[r2SCAN] δ-Pd2Al3 in P-3m1, Sb substituting for Pd, 1 in 12: doped-site bond distance d_avg, averaged over the 11 nearest neighbours = 2.879 Å, change in average atomic volume = 3.055 %
[PET-OMat-S (machine-learned potential)] intermetallic Ag9Cu in P2/m: bulk modulus K = 89 GPa
[PET-OMAD-S (machine-learned potential)] intermetallic CaPtZn3 in Cmcm, (110) surface plane, d_slab = 20.5 Å: γ_surf = 0.95 J m-2
[HSE06] ordered Ga0.5Al0.5As in P3m1, Pb replacing Ga (site 1 of 3), 1 out of 12 (remark: doubtful: it includes the strain energy of another functional's geometry): substitution energy = 2.13 eV
[r2SCAN] intermetallic Ru2CuZn9 in P4/mmm, neutral Cu antisite on the Zn site (site 3 of 4), 48 atoms per supercell, pure elements as reference: ΔEf = 0.19 eV
[r2SCAN] tungsten molybdenum nitride W2MoN3 in P-6m2: D(E) averaged from about 0.4 eV below to about 0.4 eV above EF = 0.509 states/eV per atom
[r2SCAN] PtAs in P63/mmc, (10-10) surface, 6.7 Å film: E_vac − EF = 5.04 eV
[PET-OMAD-S (machine-learned potential)] tantalum bismuth sulfide Ta4BiS7 in R-3m, well-separated dopants (remark: doubtful: it includes the strain energy of another functional's geometry): defect–defect interaction energy (negative if attractive) = -0.053 eV
[r2SCAN] Ba2PdZn3Ga4 in P-4m2, neutral Ga vacancy (site 2 of 3), 30-atom cell: D(E) averaged from about 0.4 eV below to about 0.4 eV above EF = 0.470 states/eV per atom
[PBEsol+D3(BJ)] BaSrAu4 in P6/mmm, (11-20) surface, 4.8 Å film (remark: doubtful): E_vac − EF = 4.26 eV
[SOGGA] intermetallic Pd6NiAl2 in Fmmm, (001) surface plane, d_slab = 12.0 Å: E_vac − EF = 4.87 eV
[SevenNet-0 (machine-learned potential)] ruthenium zinc oxide RuZnO4 in P2/c: V/N = 11.0 A^3/atom
[HSE06] La3Te2S in P-3m1, (10-10) surface, 11.2 Å film: computed VBM–CBM gap = 0.00 eV
[HSE06] intermetallic CaPd4Ga2Al in R-3m (remark: doubtful: it includes the strain energy of another functional's geometry): formation energy from the elements = -0.88 eV atom⁻¹
[HSE06] beryllium thallium bromide BeTlBr3 in C2/m, (001) surface plane, d_slab = 21.7 Å: electron affinity χ = 2.63 eV
[r2SCAN+SOC] intermetallic CaMg14Hf in P-6m2, Li replacing Mg (next to 2 Ca and 10 Mg), 1 out of 28: D(E) averaged from about 0.4 eV below to about 0.4 eV above EF = 0.513 states/eV per atom
[r2SCAN] copper titanium telluride CuTi2Te4 in I41/amd, Hf replacing Ti, 1 out of 8: substitution energy = -0.35 eV
[HSE06] intermetallic Ru4Rh3 in P63/m, neutral Rh-site vacancy, Ru-rich limit, 28-atom supercell (remark: doubtful: it includes the strain energy of another functional's geometry): ΔEf = 2.37 eV
[r2SCAN] vanadium platinum nitride V3PtN in C2/m, (100) surface plane, d_slab = 4.4 Å: D(E) averaged from about 0.2 eV below to about 0.2 eV above EF = 0.895 states/eV per atom
[r2SCAN+SOC] strontium magnesium platinum germanide SrMg2PtGe in I4mm, (100) surface plane, d_slab = 6.6 Å: computed VBM–CBM gap = 0.00 eV
[SevenNet-0 (machine-learned potential)] bismuth niobium oxide BiNbO4 in Cmc21 (remark: without LO-TO splitting): highest optical phonon frequency at Γ = 823 1/cm; vs measured: BiNbO4 (Pnna): highest zone-centre phonon 894 cm⁻¹ (powder, Raman scattering at room temperature)
[GAM] Ba6Mo3WO18 in R3: electron effective mass m* = 3.90 m0
[PBEsol] Rb2CdSe2O6 in R-3m, Bi replacing Se, 1 out of 6: computed widest band gap in the vicinity of the Fermi level = 3.316 eV, computed occupied-unoccupied gap = 0.306 eV; vs measured: undoped Rb2CdSe2O6 (R-3m): band gap 4.75 eV (powder, UV-vis diffuse reflectance)
[HSE06] Ti5Mo3Al4N4 in P3m1, Cd substituting for Al (site 1 of 4), 25% Cd: D(E) averaged from about 0.4 eV below to about 0.4 eV above EF = 0.444 states/eV per atom